{"formula": "SrCu2Al3", "sg": "#191", "xc": "PBEsol", "remark": "without LO-TO splitting", "maximum zone-center phonon frequency (no LO-TO splitting) [cm-1]": 378}
{"formula": "VPd3", "sg": "Pm-3m", "xc": "HSE06", "remark": "not the ground state; doubtful; without LO-TO splitting", "maximum zone-center phonon frequency (no LO-TO splitting) [cm-1]": 205}
{"formula": "CdI2-type hafnium ditelluride", "case": "1 GPa", "xc": "r²SCAN+D3(BJ)", "remark": "without LO-TO splitting", "maximum zone-center phonon frequency (no LO-TO splitting) [cm-1]": 186}
{"formula": "V3CuN", "sg": "Pm-3m", "case": "on the lattice of Co3CuN", "xc": "PET-OMat-S (machine-learned potential)", "remark": "without LO-TO splitting", "maximum zone-center phonon frequency (no LO-TO splitting) [cm-1]": 938}
{"formula": "Hg4Se3S", "sg": "Amm2", "case": "-4.5% uniaxial strain along [010], other dimensions held", "xc": "Stillinger-Weber (force field)", "remark": "without LO-TO splitting", "maximum zone-center phonon frequency (no LO-TO splitting) [cm-1]": 356}
{"formula": "AlB2N2P", "sg": "#119", "case": "uniaxial strain ∥ [110]: -3%", "xc": "r2SCAN", "remark": "without LO-TO splitting", "maximum zone-center phonon frequency (no LO-TO splitting) [cm-1]": 971}
{"formula": "SnGe2O6", "sg": "#46", "xc": "rigid-ion Morse (force field)", "remark": "doubtful: it relaxed to a cell whose proportions differ from the given one's by over 8%; without LO-TO splitting", "maximum zone-center phonon frequency (no LO-TO splitting) [cm-1]": 995}
{"formula": "Y2S2Se", "sg": "#71", "case": "[010], [100] shear strain component = +4.5%", "xc": "PET-OMAD-S (machine-learned potential)", "remark": "without LO-TO splitting", "maximum zone-center phonon frequency (no LO-TO splitting) [cm-1]": 302}
{"formula": "TaIrGe", "sg": "P-62m", "xc": "PET-OMat-S (machine-learned potential)", "remark": "without LO-TO splitting", "maximum zone-center phonon frequency (no LO-TO splitting) [cm-1]": 274}
{"formula": "Hf4Ga2CN", "sg": "#164", "xc": "PBEsol", "remark": "without LO-TO splitting", "maximum zone-center phonon frequency (no LO-TO splitting) [cm-1]": 619}
{"formula": "NaIrS2", "sg": "#166", "xc": "PBEsol", "remark": "without LO-TO splitting", "maximum zone-center phonon frequency (no LO-TO splitting) [cm-1]": 343}
{"formula": "TiMo3Ga2C2", "sg": "#156", "xc": "SevenNet-l3i5 (machine-learned potential)", "remark": "without LO-TO splitting", "maximum zone-center phonon frequency (no LO-TO splitting) [cm-1]": 617}
{"formula": "ordered Mg0.25Hg0.75S", "sg": "#121", "xc": "PBEsol", "remark": "without LO-TO splitting", "maximum zone-center phonon frequency (no LO-TO splitting) [cm-1]": 334}
{"formula": "Ag5Sn", "sg": "P-62m", "case": "+2% biaxial strain in the (0001) plane", "xc": "PBEsol", "remark": "without LO-TO splitting", "maximum zone-center phonon frequency (no LO-TO splitting) [cm-1]": 166}
{"formula": "AuInSTe", "sg": "Cc", "xc": "HSE06", "remark": "without LO-TO splitting", "maximum zone-center phonon frequency (no LO-TO splitting) [cm-1]": 365}
{"formula": "Zr3Sn2S5Se5", "sg": "#156", "xc": "r²SCAN+D3(BJ)", "remark": "without LO-TO splitting", "maximum zone-center phonon frequency (no LO-TO splitting) [cm-1]": 338}
{"formula": "cobalt carbodiimide", "sg": "#194", "case": "(0001) biaxial strain, ε = -3%", "xc": "LDA", "remark": "without LO-TO splitting", "maximum zone-center phonon frequency (no LO-TO splitting) [cm-1]": 1963}
{"formula": "Cu2TiBr6", "sg": "#148", "xc": "r²SCAN+rVV10", "remark": "without LO-TO splitting", "maximum zone-center phonon frequency (no LO-TO splitting) [cm-1]": 256}
{"formula": "half-Heusler YNiBi", "xc": "PET-OMAD-S (machine-learned potential)", "remark": "without LO-TO splitting", "maximum zone-center phonon frequency (no LO-TO splitting) [cm-1]": 186}
{"formula": "Ta2VB4", "sg": "#71", "xc": "PBEsol", "remark": "without LO-TO splitting", "maximum zone-center phonon frequency (no LO-TO splitting) [cm-1]": 935}
{"formula": "dizirconium silicide", "sg": "#140", "case": "in the Zr2Ge lattice", "xc": "r2SCAN", "remark": "without LO-TO splitting", "maximum zone-center phonon frequency (no LO-TO splitting) [cm-1]": 327}
{"formula": "tricopper arsenide", "sg": "#221", "xc": "LDA", "remark": "without LO-TO splitting", "maximum zone-center phonon frequency (no LO-TO splitting) [cm-1]": 365}
{"formula": "SnPbAuBr7", "sg": "#1", "xc": "PBEsol", "remark": "without LO-TO splitting", "maximum zone-center phonon frequency (no LO-TO splitting) [cm-1]": 241}
{"formula": "CaCd3O4", "sg": "#47", "xc": "r2SCAN", "remark": "without LO-TO splitting", "maximum zone-center phonon frequency (no LO-TO splitting) [cm-1]": 448}
{"formula": "MgMnC2O6", "sg": "R-3", "case": "-1% biaxial strain in the (10-10) plane", "xc": "HSE06", "remark": "without LO-TO splitting", "maximum zone-center phonon frequency (no LO-TO splitting) [cm-1]": 1492}
{"formula": "Na2LiSe3", "sg": "#8", "xc": "PBEsol", "remark": "without LO-TO splitting", "maximum zone-center phonon frequency (no LO-TO splitting) [cm-1]": 341}
{"formula": "Ga5N2As3", "sg": "#119", "xc": "PET-OMat-S (machine-learned potential)", "remark": "without LO-TO splitting", "maximum zone-center phonon frequency (no LO-TO splitting) [cm-1]": 454}
{"formula": "LiBSe2", "sg": "#122", "case": "3 GPa", "xc": "r²SCAN+D3(BJ)", "remark": "without LO-TO splitting", "maximum zone-center phonon frequency (no LO-TO splitting) [cm-1]": 639}
{"formula": "SnSb2S2Te2", "sg": "R3m", "case": "+0.8% uniaxial strain along [1-100]", "xc": "rVV10", "remark": "without LO-TO splitting", "maximum zone-center phonon frequency (no LO-TO splitting) [cm-1]": 220}
{"formula": "LaPt2Sn", "sg": "#166", "xc": "PET-OMAD-S (machine-learned potential)", "remark": "without LO-TO splitting", "maximum zone-center phonon frequency (no LO-TO splitting) [cm-1]": 179}
{"formula": "CN", "sg": "#58", "case": "uniaxial strain ∥ [010]: +1%", "xc": "PBEsol", "remark": "without LO-TO splitting", "maximum zone-center phonon frequency (no LO-TO splitting) [cm-1]": 1327, "experiment": "unstrained CN (Pbca): highest zone-centre phonon = 2340 cm⁻¹ (20 K, Raman spectroscopy)"}
{"formula": "TiMoGeC3", "sg": "P3m1", "case": "+0.8% biaxial strain in the (0001) plane", "xc": "r2SCAN", "remark": "without LO-TO splitting", "maximum zone-center phonon frequency (no LO-TO splitting) [cm-1]": 748}